Computed values

When Ni3Au3Sn2 (Pm) (-0.5% biaxial strain in the (001) plane) is calculated with MACE-MPA-0 (machine-learned potential), the strain-induced change in total energy is 0.292 meV per atom and the average in-plane normal stress (+ tensile, − compressive) is -0.567 GPa.
We ran r2SCAN on Ca<sub>2</sub>BiTaO<sub>6</sub> (P4/mmm) (remark: doubtful) and found that its DOS within ~0.2 eV of E<sub>F</sub> is 0.100 states/eV per atom.
We ran LDA on HfTiSi4 (Amm2) and found that its DOS within ~0.2 eV of E<sub>F</sub> is 0.233 states/eV per atom.
When Ta<sub>3</sub>MoVC<sub>5</sub> (R3m) is calculated with PBEsol, the DOS within ~0.2 eV of E<sub>F</sub> is 0.446 states/eV per atom.
We ran r2SCAN on PbGeSi<sub>2</sub>O<sub>8</sub> (P3) and found that its volume is 18.2 Å³ per atom.
We ran HSE06@PBE on LiAuS<sub>2</sub> (C2/c) and found that its calculated VBM–CBM gap is 1.17 eV.
We ran r2SCAN on a 2D sheet of lead(II) oxide (PbO) (uniaxial strain of +1% parallel to the shortest primitive vector) and found that its ionization energy is 5.05 eV.
We ran PBE on CaAl<sub>2</sub>Si<sub>2</sub> (P-3m1) ((0001)-plane biaxial strain: +3%) and found that its lowest zone-center optical phonon frequency (negative if imaginary) is 102.7 cm^-1.
We ran PET-OMat-S (machine-learned potential) on In<sub>2</sub>GaPSb<sub>2</sub> (Imm2) (+3.6% shear, axes [100] and [001]) and found that its lowest zone-center optical phonon frequency (negative if imaginary) is 42.30 cm^-1.
When cubic lead titanate (Pm-3m) is calculated with PBEsol, the calculated VBM–CBM gap is 1.56 eV.
We ran MEAM (force field) on MnFeCo2 (P2/m) (remark: without LO-TO splitting) and found that its highest Γ-point phonon frequency is 290 cm^-1.
When Mn3NF12 (Im-3m) is calculated with PBE+U, the magnetization M is 0.75 Bohr magnetons per atom.
We ran MACE-MPA-0 (machine-learned potential) on NbWMo<sub>6</sub> (Pmmm) (+3.6% [100] uniaxial strain, lateral dimensions fixed) and found that its strain-induced change in total energy is 31.98 meV per atom and its tension-positive uniaxial stress is 16.82 GPa.
We ran PBEsol on CoNi<sub>2</sub>Si<sub>6</sub> (Immm) (+2.25% (001) biaxial strain, out-of-plane dimension fixed) and found that its average nearest-neighbour interatomic distance is 2.331 Å, its shortest center-to-vertex distance in the Si coordination polyhedron is 2.319 Å and its largest Si–ligand distance in the first coordination shell is 2.363 Å.
When Na<sub>2</sub>WSe<sub>4</sub> (Fd-3m) is calculated with HSE06@PBE, the calculated lowest direct bandgap is 2.113 eV.
When PbTi<sub>2</sub>SiO<sub>8</sub> (P3m1) (pressurized to 2 GPa) is calculated with LDA, the volume is 22.8 Å³ per atom.
When PbGeCSi (R3m) is calculated with LDA, the DOS within ~0.2 eV of E<sub>F</sub> is 0.374 states/eV per atom and the average electron speed at the Fermi level is 9.134 10⁵ m/s.
We ran PET-OMat-S (machine-learned potential) on iron(III) tantalate (FeTaO<sub>4</sub>) (Cmm2) (remark: not the ground state) and found that its volume is 11.5 Å³ per atom.
When MnVO<sub>3</sub> (R-3) (same cell size and shape as MnNiO<sub>3</sub>) is calculated with SevenNet-0 (machine-learned potential), the elastic stiffness constant C<sub>44</sub> is 40.41 GPa, the ν (Hill average) is 0.435, the isotropic aggregate V<sub>P</sub> is 7.823 km/s, the v<sub>t</sub> (polycrystal) is 2.658 km/s and the elastic Debye temperature θ<sub>D</sub> is 418.6 K.
We ran r2SCAN on ordered Cd<sub>0.5</sub>Zn<sub>0.5</sub>S (P-4m2) (remark: without LO-TO splitting) and found that its highest Γ-point phonon frequency is 308 cm^-1.
We ran PBEsol on Fe<sub>5</sub>Co<sub>4</sub>Pd (P4/mmm) ((001)-plane biaxial strain: -0.5%) and found that its magnetization M is 2.09 Bohr magnetons per atom.
We ran EAM (force field) on FeCo<sub>2</sub>Ni (I4/mmm) and found that its G<sub>VRH</sub> is 56.19 GPa, its Hill-averaged Young's modulus is 151.1 GPa, its elastic stiffness constant C<sub>11</sub> is 195.6 GPa, its elastic stiffness constant C<sub>12</sub> is 140.1 GPa, its elastic stiffness constant C<sub>13</sub> is 150.2 GPa and its elastic stiffness constant C<sub>33</sub> is 183.6 GPa.
We ran PBE on lead telluride (PbTe) (P6<sub>3</sub>/mmc) and found that its calculated VBM–CBM gap is 1.10 eV. In the lab, PbTe (rock salt, Fm-3m) shows a band gap of 0.19 eV (4 K, earlier experiment).
We ran PBE on Sr<sub>2</sub>CaMoO<sub>6</sub> (Fm-3m) (pressurized to 4.5 GPa) and found that its volume is 13.9 Å³ per atom. As measured, Sr2CaMoO6 (P21/c) at ambient pressure has a volume of 13.79 Å³/atom (diffraction).
When InGa<sub>6</sub>YN<sub>8</sub> (P-42m) is calculated with GFN1-xTB (tight binding), the G<sub>VRH</sub> is 35.63 GPa, the Hill-averaged Young's modulus is 95.02 GPa, the elastic stiffness constant C<sub>11</sub> is 134.0 GPa, the elastic stiffness constant C<sub>12</sub> is 73.20 GPa, the elastic stiffness constant C<sub>13</sub> is 77.24 GPa and the elastic stiffness constant C<sub>33</sub> is 132.3 GPa.
When GaAl<sub>2</sub>N<sub>3</sub> (Cmc2<sub>1</sub>) ((001)-plane biaxial strain: -0.8%) is calculated with MACE-MPA-0 (machine-learned potential), the volume is 10.9 Å³ per atom.
When strontium gallium tantalate (Sr<sub>2</sub>GaTaO<sub>6</sub>) (I4/m) (-3% [001] uniaxial strain, lateral dimensions fixed) is calculated with PBEsol (remark: without LO-TO splitting), the highest Γ-point phonon frequency is 888 cm^-1.
When InGaSTe (Pm) (+1.6% biaxial strain in the (001) plane) is calculated with PBE, the unit-cell edge length a is 6.208 Å, the b-axis length is 4.159 Å, the cell parameter along the c axis is 9.793 Å, the theoretical density is 4.523 g/cm³, the average nearest-neighbour interatomic distance is 2.557 Å and the shortest center-to-vertex distance in the Ga coordination polyhedron is 2.388 Å.
When bcc iron (+2% (001) biaxial strain, out-of-plane dimension fixed) is calculated with r2SCAN, the magnetization M is 2.65 Bohr magnetons per atom. Measurements on unstrained Fe (bcc, Im-3m) find a saturation moment per atom of 2.2 μB.
We ran PBEsol on cobalt (Co) (Fd-3m) and found that its calculated VBM–CBM gap is 0.00 eV. Experiment gives Co (P63/mmc) a band gap of 0 eV (a metal, no gap).
When Ag6AsPS6 (R3) (+2.4% uniaxial strain along [0001]) is calculated with PBEsol, the m<sub>e</sub>* is 0.45 mₑ.
When tantalum (Ta) (Im-3m) is calculated with revPBE, the DOS within ~0.2 eV of E<sub>F</sub> is 1.371 states/eV per atom and the average electron speed at the Fermi level is 5.753 10⁵ m/s.